First-principles data

1. Cd2Hg2ZnSe3S2 in Cm: HSE06 hybrid DFT mean atomic volume 26.5 Å3/atom
2. C8H18N4O6 in P21/c: r2SCAN+rVV10 mean atomic volume 8.0 Å3/atom [experiment: volume = 8.67 Å³/atom (100 K, diffraction)]
3. tetragonal MnAl in #123: MACE-MPA-0 (machine-learned potential) mean atomic volume 13.3 Å3/atom
4. trigonal HgSiSe in #156: WC mean atomic volume 21.3 Å3/atom
5. monoclinic Mg2AgAu3Hg10 in #8: r2SCAN meta-GGA mean atomic volume 23.0 Å3/atom
6. rhombohedral CdGa4Sb4S in #160: WC mean atomic volume 28.3 Å3/atom
7. monoclinic PtAgCu2 in #10: MACE-MPA-0 (machine-learned potential) mean atomic volume 14.6 Å3/atom
8. hexagonal TeS2 in #194: rev-vdW-DF2 mean atomic volume 24.6 Å3/atom
9. Cr6AlSi in P4/mmm: GGA-PBEsol (remark: doubtful) mean atomic volume 11.8 Å3/atom
10. orthorhombic Cs2PdS2 in #71: GGA-PBEsol mean atomic volume 28.0 Å3/atom
11. CaLaPt2Si4 in Amm2: GGA-PBEsol mean atomic volume 18.8 Å3/atom
12. IF3 in P-1: r2SCAN+D3(BJ) mean atomic volume 16.9 Å3/atom
13. kyanite (Al2SiO5), uniaxially strained by -2.4% along [100]: PET-OMAD-S (machine-learned potential) mean atomic volume 9.1 Å3/atom [experiment: unstrained Al2SiO5 (P-1): volume = 9.13 Å³/atom (diffraction)]
14. trigonal Nb3CrC2N2 in #156, spin-restricted: GGA-PBEsol mean atomic volume 10.1 Å3/atom
15. orthorhombic TaNbZr2Ti4As4 in #38: GGA-PBEsol mean atomic volume 16.5 Å3/atom
16. CsHgNO3Cl2 in P63/mmc: SG4 (remark: doubtful: it relaxed to a cell whose proportions differ from the given one's by over 8%) mean atomic volume 23.3 Å3/atom